At the PBEsol level, ordered La<sub>2</sub>Y<sub>2</sub>Sn<sub>1.5</sub>Ge<sub>0.5</sub>O (#38) shows a volume of 25.4 Å³ per atom. According to MACE-MPA-0 (machine-learned potential), Rh2CoSe6 (C2/m) has a volume of 19.0 Å³ per atom. At the PET-MAD-S 1.6 (machine-learned potential) level, La<sub>2</sub>Pd<sub>2</sub>Sn (#127) shows a volume of 24.9 Å³ per atom. At the HSE06 level, Sr<sub>3</sub>MgC<sub>8</sub> (#8) shows a volume of 17.7 Å³ per atom. According to PBEsol, Co<sub>2</sub>B (#139) has a volume of 9.1 Å³ per atom. In experiments on Co2B (I4/mcm), the volume is 8.85 Å³/atom (diffraction). According to PBEsol, ordered ZnSiAs<sub>0.5</sub>P<sub>1.5</sub> (#5) has a volume of 19.3 Å³ per atom. At the PBEsol level, AgAu<sub>3</sub>Sn (#8) shows a volume of 18.0 Å³ per atom. According to LDA, CaTi2In2Ga2 (Imm2) has a volume of 18.7 Å³ per atom. According to PBEsol, Cs<sub>2</sub>KI<sub>3</sub> (#164) has a volume of 51.2 Å³ per atom. At the PBEsol level, InAl3AsP3 (Pmm2) shows a volume of 22.2 Å³ per atom. At the PBEsol level, NbVCr<sub>4</sub> (#216) shows a volume of 12.8 Å³ per atom. At the PET-MAD-S 1.6 (machine-learned potential) level, HfVGa (#129) shows a volume of 16.7 Å³ per atom.